Simulation summary

Calculations on rhombohedral ordered In0.5Ga2.5BSb4 (R3m, #160) (-1% axial strain in the [11-20] direction) with HSE06 yield a computed bandgap energy of 0.00 eV.
Calculations on Hf2SnPtSe8 (P2/m) (+2.4% uniaxial strain along [100], other dimensions held) with r2SCAN+D3(BJ) yield a lowest optical phonon frequency at Γ (imaginary shown as negative) of -48.42 cm-1.
With PBEsol, we obtain for AgAl5 (P-1) a lattice parameter a of 2.858 Å, a cell parameter along the b axis of 4.875 Å, a c-axis lattice parameter of 7.516 Å, a density ρ of 4.134 g/cm³ and a mean NN distance of 2.813 Å.
With r2SCAN+SOC, we obtain for monoclinic Al2GaBN4 (Pm, #6) an electron effective mass m* of 0.41 m_0.
Calculations on tetragonal ZnYSbO (P4/nmm, #129) with PBEsol (remark: doubtful: the gap is so narrow that the bands may be inverted) yield a hole effective mass (harmonic mean over directions) of 0.301 m_0.
With r2SCAN0, we obtain for triclinic AlScZnSe3Te (P1, #1) (in the unit cell of ZnGaAlSe3Te) a computed bandgap energy of 3.21 eV.
Calculations on β-MoSi2 (P6222) (+2.4% biaxial strain in the (10-10) plane) with PET-OMat-S+D3(BJ) (machine-learned potential) yield a mean atomic volume of 13.6 A^3/atom. Measurements on unstrained MoSi2 (I4/mmm) find a volume of 13.42 Å³/atom (diffraction).
Calculations on tetragonal SnHgN2 (I-42d, #122) (in the unit cell of CdSnN2) with PBEsol+SOC (remark: without LO-TO splitting) yield a top zone-centre optical mode of 674 cm-1.
Calculations on tetragonal Ga3Cu2Ta (P4/mmm, #123) with vdW-DF2 yield a mean atomic volume of 16.9 A^3/atom.
Calculations on KTlI2 (R3m) with BEEF-vdW yield a mean atomic volume of 48.1 A^3/atom.
Calculations on rhombohedral Ag3LiNa2C6 (R32, #155) with PBEsol yield a mean atomic volume of 19.6 A^3/atom.
With r²SCAN, we obtain for monoclinic Ga3Zr5HfN3 (Cm, #8) a density ρ of 7.649 g/cm³, a mean NN distance of 2.413 Å, a lattice parameter a of 5.612 Å, a cell parameter along the b axis of 9.720 Å, a c-axis lattice parameter of 7.295 Å and a conventional-cell β of 104.9 °.
With r²SCAN, we obtain for NbIr (P4/mmm) (-1.5% uniaxial strain along [100], other dimensions held) (remark: without LO-TO splitting) a top zone-centre optical mode of 212 cm-1.
With PBEsol, we obtain for orthorhombic PbSn3Rh2 (Fmm2, #42) (under an applied pressure of 3 GPa) a mean atomic volume of 19.5 A^3/atom.
Calculations on cubic iron(II,III) oxide (+3% axial strain in the [001] direction) with r²SCAN yield a D(E) averaged from about 0.4 eV below to about 0.4 eV above E_F of 0.485 states/eV per atom, a spin polarization near E_F of -99.90 %, a highest spin magnetic moment among all atomic sites of 3.959 μB, a strain energy of 4.244 meV atom⁻¹ and a uniaxial stress σ (positive in tension) of 4.356 GPa. Experimentally, unstrained Fe3O4 (Fd-3m) has an ordered moment of 3.6 μB (single crystal, for Fe, 298 K, B (octahedral) site, possibly 1.2% Ti, room temperature uncertain).
Calculations on tetragonal PdBaGe3 (I4mm, #107) with PBEsol yield an enthalpy of formation of -0.64 eV/atom.
Calculations on trigonal KGeP (P3m1, #156) with PET-MAD-S 1.6+D3(BJ) (machine-learned potential) yield a K_0 of 42 GPa.
Calculations on rhombohedral Sr2SI2 (R-3m, #166) with vdW-DF-cx (remark: without LO-TO splitting) yield a top zone-centre optical mode of 221 cm-1.
With HSE06, we obtain for orthorhombic ordered In0.5Ga0.5S (Pmn2_1, #31) a computed bandgap energy of 2.75 eV.
Calculations on CaMg2H6 (P4/mmm) with PBEsol yield a mean atomic volume of 11.6 A^3/atom.
With HSE06, we obtain for B20 RuGe (P2_13, #198) ((111) plane strained biaxially by +2.25%) a computed bandgap energy of 0.58 eV. As measured, unstrained RuGe (B20 cubic, P213) has a band gap of 0.15 eV (ceramic, electrical resistivity).
Calculations on orthorhombic chlorine azide (N3Cl) (Cmc2_1, #36) with HISS yield a computed E_g^dir of 4.637 eV.
With HSE06+D3(BJ), we obtain for WV2S2Se4 (Cm) an enthalpy of formation of -0.86 eV/atom.
Calculations on tetragonal ZnNi2TiLa (I-4m2, #119) with PBEsol yield a D(E) averaged from about 0.2 eV below to about 0.2 eV above E_F of 1.172 states/eV per atom, a G_H of 15.49 GPa, a VRH Young's modulus of 44.34 GPa, an elastic constant C11 of 124.9 GPa, an elastic constant C12 of 104.5 GPa and an elastic constant C13 of 90.68 GPa.
With SCAN+rVV10, we obtain for tetragonal CuNiS2 (P-4m2, #115) a mean atomic volume of 16.7 A^3/atom.
With r²SCAN, we obtain for FrRbTiCl6 (F-43m) a lowest optical phonon frequency at Γ (imaginary shown as negative) of 43.98 cm-1, a ⟨ε_∞⟩ of 3.018, a mean long-wavelength refractive index of 1.737 and a n_e − n_o of 0.000.
With GW (G0W0@HSE06), we obtain for InAl3P4 (P-4m2) (at 2 GPa) a computed bandgap energy of 2.50 eV.
With RS-DDH, we obtain for monoclinic silicon phosphide (SiP) (C2/m, #12) a computed E_g^dir of 1.702 eV. When SiP (Cmc21) is measured, the band gap is 1.71 eV.
Calculations on Sc2O2S (P-3m1) (-4.5% uniaxial strain along [0001]) with LAK yield a mean atomic volume of 13.7 A^3/atom. Experiment gives unstrained Sc2O2S (P63/mmc) a volume of 13.43 Å³/atom (diffraction).
With r²SCAN, we obtain for BaSrCa2Ge2 (Pmn21) a hole effective mass (harmonic mean over directions) of 0.659 m_0.
Calculations on tetragonal ZnLiPt (I4mm, #107) with PBEsol (remark: without LO-TO splitting) yield a top zone-centre optical mode of 438 cm-1.
Calculations on monoclinic PbSi5 (C2/m, #12) ((001) plane strained biaxially by -1.2%) with PET-OMAD-S (machine-learned potential) yield a mean atomic volume of 22.4 A^3/atom.